DFT results

Y3UBi4 in Pm-3m
functional: DFT-LDA
calculated bandgap: 0.0 eV

Bi₄Sb₂Se₄Te₅ in Cm, #8, 2D sheet, 2 layers
functional: HSEsol
calculated bandgap: 0.8 eV

Zr3C in R-3m, (11-20) surface, 9.7 Å film
functional: GAM
calculated bandgap: 0.0 eV

MgPd₂Sb in Fm3̄m, #225
functional: r2SCAN+SOC
calculated bandgap: 0.0 eV

BiSbSTe2 in Cm
functional: HSE06@PBE
calculated bandgap: 0.9 eV

(100)-oriented Cd₅Se₄Te surface in I4̄, #82, 9.7 Å film
functional: HSE03
calculated bandgap: 1.6 eV
experimental value: CdSe0.8Te0.2 (alloy, P63mc): band gap 1.56 eV (film, optical absorption)

(100)-oriented Cu₂GeS₃ surface in Imm2, #44, 5.6 Å film
functional: HSE06 hybrid DFT
calculated bandgap: 0.6 eV
experimental value: bulk Cu2GeS3 (Cc): band gap 1.65 eV (powder, 295 K, quantum-efficiency edge)

Al₂NAs in Pmn2₁, #31
functional: HSE06 hybrid DFT
calculated bandgap: 0.0 eV

TiTaSi in P4/nmm, #129
functional: MVS
calculated bandgap: 0.0 eV

KCNSe in P2₁/c, #14
functional: HSE06 hybrid DFT
calculated bandgap: 4.7 eV

Ge2Si3 in C2/c, (110) surface, 9.3 Å film, hydrogen-capped
functional: MS-PBEl
calculated bandgap: 1.7 eV

Ge₄Si₃C in Cm, #8
functional: DFT-LDA
calculated bandgap: 0.0 eV